First-principles data

| crystal | symmetry | experiment | functional | remark | volume [Å³/atom] |
|---|---|---|---|---|---|
| rutile iron difluoride | P42/mnm | volume 12.16 Å³/atom (diffraction) | vdW-DF2 | - | 12.9 |
| PdTe2 | P-3m1 | volume 23.90 Å³/atom (113 K, diffraction) | rev-vdW-DF2 | - | 24.7 |
| Fe2BP3O12 | P63/m | volume 11.52 Å³/atom (293 K, diffraction) | revPBE | - | 12.4 |
| cubic Y2O3 | Ia-3 | volume 14.91 Å³/atom (diffraction) | PBEsol, at 300 K with vibrations, on the crystal relaxed again in that | - | 14.8 |
| CsPbI2Br | Pnma | CsPbI2Br (P21/m): volume 48.16 Å³/atom (295 K, diffraction) | vdW-DF3-opt2 | - | 44.2 |
| HoPt3 | Pm-3m | volume 16.71 Å³/atom (diffraction) | revPBE | - | 17.6 |
| gallium(III) antimonide | - | - | r²SCAN | - | 28.8 |
| caesium tin iodide | Pnma | volume 43.59 Å³/atom (300 K, diffraction) | r²SCAN | it relaxed far from the starting structure | 47.3 |
| β-K2SO4-type thallous selenate | - | volume 18.84 Å³/atom (291 K, diffraction) | r2SCAN+D4 | - | 18.4 |
| thulium orthoferrite | Pnma | volume 11.10 Å³/atom (diffraction) | revPBE | - | 11.4 |
| chromic fluoride | R-3c | - | r²SCAN | - | 11.7 |
| LiGdF4 | I41/a | - | PBEsol, at 300 K with vibrations, on the crystal relaxed again in that | - | 12.5 |